formula	symmetry	case	functional	cell volume per atom [Å³/atom]	expt.
LuHfN2	R-3m	-	r²SCAN	12.3	-
Li5Cu(PO4)2	Pm	-	HSE	9.9	-
Y2GeAs	Cmcm	-	r²SCAN	23.9	-
CsMo3S3	P63/m	-	r2SCAN+rVV10	23.4	-
Ti6C5	C2/m	-	r²SCAN	11.1	-
zinc-blende CdS	-	-	r²SCAN	25.3	volume = 24.81 Å³/atom (diffraction)
Li4Ca2MgSi2N6	C2/m	-	r2SCANh	10.6	-
LaZrSbO6	Pna2_1	-	r2SCANh	13.4	-
paraguanajuatite (Bi2Se3)	-	-	rev-vdW-DF2	29.1	volume = 28.38 Å³/atom (diffraction)
CaCoC	P4_2/mmc	-	r²SCAN	16.3	-
CaAgAs	P-62m	-	r²SCAN	21.3	volume = 21.32 Å³/atom (diffraction)
Y4ZnTe3	Cmcm	-	r2SCAN+rVV10	27.6	-
Sr2YFe2AlO7	Ima2	-	r2SCAN+U	13.4	-
Y2Mg3	I4/mmm	-	r²SCAN	26.8	-
Bi2TeS2	R-3m	-	HSE06+D3	27.4	-
Cu2ZnSiSe4	I-42m	-	r²SCAN	21.1	-
ZrVAs	I4/mmm	-	r²SCAN	16.8	-
Sr3GeO	Pnma	-	r²SCAN	25.8	volume = 25.73 Å³/atom (diffraction)
Hf3AlC2 MAX phase	-	-	r2SCAN+rVV10	15.2	-
V4SiN3	P6_3/mmc	-	GGA-PBEsol	9.7	-
CaZrV2O8	I-4m2	-	r2SCAN+rVV10	12.5	-
La2SnO	P4/nmm	-	HSE	26.4	-
BaAu2	P6/mmm	-	r²SCAN	28.4	volume = 27.44 Å³/atom (diffraction)
Ti4CN	P21/c	-	r2SCAN+rVV10	12.6	-
Ba3Se2S	P-3m1	-	r2SCAN+rVV10	34.9	-
gamma-MgH2	Pbcn	-	r2SCAN+rVV10	9.8	MgH2 (P42/mnm): volume = 10.27 Å³/atom (diffraction)
Ag2MgSiTe4	I-42m	-	r2SCAN+rVV10	30.8	-
Ta4GeC2	Cmcm	-	r²SCAN	13.7	-
Mn5Ga6	C2/m	no spin	r²SCAN	13.0	-
RbSm(CO3)2	C2/c	-	r2SCAN+rVV10	13.8	-
Ag2AuIn	I4/mmm	-	r²SCAN	18.4	-
HgInPSe	R3m	-	r2SCAN+rVV10	27.0	-